First-principles data

Within HSE06@PBE, monoclinic AlB₅As₆ (Pm) (+3% biaxial strain in the (100) plane) is found to have a theoretical band gap of 1.3 eV.

Sc3InN4 (Pmmm) was studied in HSEsol, where its theoretical band gap equals 1.7 eV.

α-hafnium nitride bromide was studied in GLLB-SC, where its theoretical band gap equals 3.8 eV.

As measured, MgSnN2 (alloy, Fm-3m) has a band gap of 2.3 eV. Within HSEsol, MgSnN2 (P-4m2) is found to have a theoretical band gap of 1.8 eV.

Within AM05, trigonal Al₃PAs₂ (P3m1) is found to have a theoretical band gap of 1.3 eV.

Zn4S2SeTe (Pmm2) (-3% biaxial strain in the (010) plane, other dimensions held) was studied in HSE06@PBE, where its theoretical band gap equals 2.2 eV.

Within DFT-LDA, cubic Ni₃GaN (Pm-3m) is found to have a theoretical band gap of 0.0 eV.

monoclinic ordered In₀.₇₅Ga₀.₂₅P₀.₅As₀.₅ (Cm) (+1% uniaxial strain along [010]) was studied in r2SCAN meta-GGA, where its theoretical band gap equals 0.6 eV.

Measurements on unstrained CaCuO2 (P4/mmm) find a band gap of 1.5 eV. Within DFT (PBEsol), tetragonal CaCuO₂ (P4/mmm) (on the lattice of CaFeO2) is found to have a theoretical band gap of 0.0 eV.

Within PBE0@PBE, Rb4PtPdC4 (P-3m1) (-1.5% biaxial strain in the (0001) plane) is found to have a theoretical band gap of 3.1 eV.

trigonal ScBN₂ (P3m1) was studied in PBEsol+SOC, where its theoretical band gap equals 2.1 eV.

Within HSEsol, Cd2BiBr (P3m1) is found to have a theoretical band gap of 0.0 eV.

Within PBE0, tetragonal lead(II) titanate (-2.25% uniaxial strain along [001]) is found to have a theoretical band gap of 3.9 eV.

Within DFT-LDA, Re3S4Cl (P-1) is found to have a theoretical band gap of 1.2 eV.

trigonal ordered In₀.₇₅Ga₀.₂₅Te₀.₂₅Se₀.₇₅ (P3m1) was studied in HSE06@PBE, where its theoretical band gap equals 0.6 eV.

Within DFT (PBE), monoclinic Ag₂PdSn (Pm) (-3% uniaxial strain along [001], other dimensions held) is found to have a theoretical band gap of 0.0 eV.